Task: estimate the r2SCAN meta-GGA result for SnBa₆O₈ (space group No. 225).
Answer: polycrystalline longitudinal sound velocity 4.788 km/s, transverse wave speed c_T in a polycrystalline solid 2.595 km/s and Debye temperature Θ_D from the average sound velocity 313.2 K

Q: What does PET-OMat-S (machine-learned potential) give for MgCo₂Si (space group No. 225)?
A: The polycrystalline longitudinal sound velocity is 6.692 km/s, the transverse wave speed c_T in a polycrystalline solid is 3.676 km/s and the Debye temperature Θ_D from the average sound velocity is 539.0 K.

Task: estimate the MACE-MPA-0 (machine-learned potential) result for IrKCs₂O₆ (space group No. 225).
Answer: polycrystalline longitudinal sound velocity 3.160 km/s, transverse wave speed c_T in a polycrystalline solid 1.609 km/s and Debye temperature Θ_D from the average sound velocity 200.5 K

Task: estimate the PET-OMat-S (machine-learned potential) result for Cu3Sb (space group Pm-3m).
Answer: polycrystalline longitudinal sound velocity 3.949 km/s, transverse wave speed c_T in a polycrystalline solid 1.358 km/s and Debye temperature Θ_D from the average sound velocity 187.7 K

Task: estimate the SevenNet-0 (machine-learned potential) result for AgZn₂S₄ (space group No. 227).
Answer: polycrystalline longitudinal sound velocity 4.019 km/s, transverse wave speed c_T in a polycrystalline solid 1.096 km/s and Debye temperature Θ_D from the average sound velocity 137.3 K

Q: What does PET-OMAD-S (machine-learned potential) give for InIrNbLi (space group No. 216)?
A: The polycrystalline longitudinal sound velocity is 4.726 km/s, the transverse wave speed c_T in a polycrystalline solid is 2.368 km/s and the Debye temperature Θ_D from the average sound velocity is 316.1 K.

Task: estimate the DFT (PBEsol) result for Ni₃SrO₄ (space group No. 65).
Answer: polycrystalline longitudinal sound velocity 4.995 km/s, transverse wave speed c_T in a polycrystalline solid 2.439 km/s and Debye temperature Θ_D from the average sound velocity 349.2 K

Task: estimate the DFT (PBEsol) result for Ni₃Fe (space group No. 139).
Answer: polycrystalline longitudinal sound velocity 6.355 km/s, transverse wave speed c_T in a polycrystalline solid 3.434 km/s and Debye temperature Θ_D from the average sound velocity 519.6 K
In the lab, Ni3Fe (phase not stated) shows a Debye temperature of 400 K (calorimetric, approximate value, specific heat).

Q: What does DFT (PBEsol) give for MoWNbTa (space group No. 215)?
A: The polycrystalline longitudinal sound velocity is 5.096 km/s, the transverse wave speed c_T in a polycrystalline solid is 2.501 km/s and the Debye temperature Θ_D from the average sound velocity is 329.1 K.

Q: What does MACE-MPA-0 (machine-learned potential) give for Bi₂Cs (space group No. 227)?
A: The polycrystalline longitudinal sound velocity is 2.469 km/s, the transverse wave speed c_T in a polycrystalline solid is 1.231 km/s and the Debye temperature Θ_D from the average sound velocity is 121.1 K.
In experiments on it, the Debye temperature is 123 K (single crystal, calorimetric, low-temperature specific heat).

Q: What does PET-OMat-S (machine-learned potential) give for Cu₃Cr (space group No. 221) (same cell size and shape as CrIr₃)?
A: The polycrystalline longitudinal sound velocity is 4.003 km/s, the transverse wave speed c_T in a polycrystalline solid is 2.003 km/s and the Debye temperature Θ_D from the average sound velocity is 278.2 K.

Q: What does r2SCAN meta-GGA give for PtNiFe₂ (space group No. 123)?
A: The polycrystalline longitudinal sound velocity is 5.069 km/s, the transverse wave speed c_T in a polycrystalline solid is 2.616 km/s and the Debye temperature Θ_D from the average sound velocity is 373.8 K.

Task: estimate the DFT (PBEsol) result for TmCsO₂ (space group No. 166).
Answer: polycrystalline longitudinal sound velocity 4.200 km/s, transverse wave speed c_T in a polycrystalline solid 2.285 km/s and Debye temperature Θ_D from the average sound velocity 292.2 K

Q: What does DFT (PBEsol) give for CrNb₃ (space group No. 71)?
A: The polycrystalline longitudinal sound velocity is 5.138 km/s, the transverse wave speed c_T in a polycrystalline solid is 1.642 km/s and the Debye temperature Θ_D from the average sound velocity is 221.0 K.

Task: estimate the DFT (PBEsol) result for IrMn₃ (space group No. 221) (remark: doubtful: the cell is unstable against strain in DFT).
Answer: polycrystalline longitudinal sound velocity 6.546 km/s, transverse wave speed c_T in a polycrystalline solid 3.747 km/s and Debye temperature Θ_D from the average sound velocity 551.0 K

Task: estimate the PET-OMat-S (machine-learned potential) result for Fe₄CoTi (space group No. 216).
Answer: polycrystalline longitudinal sound velocity 5.935 km/s, transverse wave speed c_T in a polycrystalline solid 3.230 km/s and Debye temperature Θ_D from the average sound velocity 467.4 K

Task: estimate the PET-OMat-S (machine-learned potential) result for Fe₄MnV (space group No. 216).
Answer: polycrystalline longitudinal sound velocity 5.572 km/s, transverse wave speed c_T in a polycrystalline solid 3.222 km/s and Debye temperature Θ_D from the average sound velocity 467.8 K

Task: estimate the MACE-MPA-0 (machine-learned potential) result for L12 CuAu₃.
Answer: polycrystalline longitudinal sound velocity 3.253 km/s, transverse wave speed c_T in a polycrystalline solid 1.324 km/s and Debye temperature Θ_D from the average sound velocity 174.5 K

Task: estimate the PET-OMat-S (machine-learned potential) result for Co₄FeTi (space group No. 216).
Answer: polycrystalline longitudinal sound velocity 5.795 km/s, transverse wave speed c_T in a polycrystalline solid 2.955 km/s and Debye temperature Θ_D from the average sound velocity 429.5 K

Q: What does r2SCAN meta-GGA give for PdZrGe (space group No. 187)?
A: The polycrystalline longitudinal sound velocity is 5.266 km/s, the transverse wave speed c_T in a polycrystalline solid is 2.761 km/s and the Debye temperature Θ_D from the average sound velocity is 356.0 K.

Q: What does MACE-MPA-0 (machine-learned potential) give for AlOsRuZr (space group No. 216)?
A: The polycrystalline longitudinal sound velocity is 5.710 km/s, the transverse wave speed c_T in a polycrystalline solid is 3.088 km/s and the Debye temperature Θ_D from the average sound velocity is 408.9 K.

Task: estimate the r2SCAN meta-GGA result for AlGaBAs₃ (space group No. 8).
Answer: polycrystalline longitudinal sound velocity 5.990 km/s, transverse wave speed c_T in a polycrystalline solid 3.587 km/s and Debye temperature Θ_D from the average sound velocity 438.9 K

Q: What does DFT (PBEsol) give for Y2CoPt (space group P4/mmm)?
A: The polycrystalline longitudinal sound velocity is 4.181 km/s, the transverse wave speed c_T in a polycrystalline solid is 2.124 km/s and the Debye temperature Θ_D from the average sound velocity is 264.2 K.

Task: estimate the DFT (PBEsol) result for Mn₂BaF₆ (space group No. 162).
Answer: polycrystalline longitudinal sound velocity 4.530 km/s, transverse wave speed c_T in a polycrystalline solid 2.105 km/s and Debye temperature Θ_D from the average sound velocity 278.2 K

Task: estimate the PET-OMat-S (machine-learned potential) result for BiPu₄P₃ (space group No. 221).
Answer: polycrystalline longitudinal sound velocity 3.460 km/s, transverse wave speed c_T in a polycrystalline solid 1.998 km/s and Debye temperature Θ_D from the average sound velocity 224.5 K

Task: estimate the SevenNet-0 (machine-learned potential) result for InCr₃ (space group No. 223) (remark: doubtful: the cell is unstable against strain in DFT).
Answer: polycrystalline longitudinal sound velocity 5.364 km/s, transverse wave speed c_T in a polycrystalline solid 2.127 km/s and Debye temperature Θ_D from the average sound velocity 298.0 K

Q: What does SG4 give for CuCa₈ (space group No. 225)?
A: The polycrystalline longitudinal sound velocity is 4.234 km/s, the transverse wave speed c_T in a polycrystalline solid is 2.342 km/s and the Debye temperature Θ_D from the average sound velocity is 230.3 K.

Q: What does r2SCAN meta-GGA give for AgEu (space group No. 62)?
A: The polycrystalline longitudinal sound velocity is 2.754 km/s, the transverse wave speed c_T in a polycrystalline solid is 1.435 km/s and the Debye temperature Θ_D from the average sound velocity is 155.9 K.

Q: What does MACE-MPA-0 (machine-learned potential) give for Ti7GaN2 (space group Fm-3m)?
A: The polycrystalline longitudinal sound velocity is 7.028 km/s, the transverse wave speed c_T in a polycrystalline solid is 3.923 km/s and the Debye temperature Θ_D from the average sound velocity is 537.3 K.

Task: estimate the HSE06 hybrid DFT result for Pb₃Fe₂Mn (space group No. 65).
Answer: polycrystalline longitudinal sound velocity 3.130 km/s, transverse wave speed c_T in a polycrystalline solid 1.745 km/s and Debye temperature Θ_D from the average sound velocity 205.4 K

Q: What does DFT (PBEsol) give for BiAg₂ScS₄ (space group No. 10)?
A: The polycrystalline longitudinal sound velocity is 4.082 km/s, the transverse wave speed c_T in a polycrystalline solid is 1.746 km/s and the Debye temperature Θ_D from the average sound velocity is 216.6 K.

Q: What does MACE-MPA-0 (machine-learned potential) give for AgNiMg₂ (space group No. 225)?
A: The polycrystalline longitudinal sound velocity is 4.231 km/s, the transverse wave speed c_T in a polycrystalline solid is 1.991 km/s and the Debye temperature Θ_D from the average sound velocity is 262.7 K.